Calculated properties

Bi₂Sb₂SeTe₅ (space group Pm), freestanding sheet, layer count 2 / rev-vdW-DF2 / calculated smallest direct gap: 0.469 eV
P₂PtSe₆Sn (space group C2), freestanding sheet, layer number N = 1 / PBE / calculated smallest direct gap: 0.993 eV
Hf₃O₈Zr(1 0 0) (space group Cmmm), d_slab = 10.3 Å / revPBE / calculated smallest direct gap: 2.768 eV
Al₂GaInP₄(112̄0) (space group R3m), d_slab = 3.9 Å / HSE06+D3(BJ) / calculated smallest direct gap: 2.913 eV
AgAsBiI(112̄0) (space group R3m), d_slab = 8.3 Å / PBEsol (remark: doubtful: the cells may differ in a second way, such as a distortion that only some of them made, so their differences needn't come from the stated change) / calculated smallest direct gap: 0.520 eV
BaGeLi₂S₄(1 0 0) (space group I4̄2m), d_slab = 16.7 Å / HSE06@PBE / calculated smallest direct gap: 3.232 eV [observed: bulk BaGeLi2S4 (tetragonal, I-42m): band gap 3.66 eV]
InSbSe₃ (space group R3m), freestanding sheet, layer count 2 / HSE06@PBE / calculated smallest direct gap: 1.185 eV [observed: bulk InSbSe3 (Pnma): band gap 0.92 eV (optical measurement)]
wurtzite AsIn(112̄0) (space group P6₃mc), d_slab = 4.3 Å / HSEsol / calculated smallest direct gap: 2.432 eV [observed: AsIn (wurtzite, P63mc): band gap 0.48 eV (nanostructure, 10 K, polarized photocurrent spectroscopy)]
GeS₂Sn (space group P2₁/m), freestanding sheet, layer number N = 1 / HSE06@PBE / calculated smallest direct gap: 2.019 eV
NaI (space group Fm-3m), (110) surface, 4.5 Å film / PBEsol / calculated smallest direct gap: 3.494 eV [observed: bulk NaI (Fm-3m): band gap 5.9 eV (300 K, Tl-activated scintillator)]
Ca₂ClSb(112̄0) (space group P3m1), d_slab = 9.2 Å / PBE / calculated smallest direct gap: 1.313 eV
Al3NPAs (space group P3m1), (11-20) surface, 7.3 Å film / PBE / calculated smallest direct gap: 1.313 eV
gamma-InSe (space group R3m), freestanding sheet, layer number N = 1 / LDA / calculated smallest direct gap: 1.561 eV [observed: bulk InSe (rhombohedral, R3m): smallest direct gap 1.35 eV]
CdSSeZn (space group P3m1) / HSE06 / calculated smallest direct gap: 1.627 eV [observed: Cd0.5Zn0.5S0.5Se0.5 (wurtzite, P63mc): band gap 2.43 eV (film, 300 K, optical transmission)]
MoSe₂Te₂W (space group Pm) / HSE06 / calculated smallest direct gap: 1.559 eV
Sb₄Se₃Te₃ (space group Pm) / HSE06@PBE / calculated smallest direct gap: 0.822 eV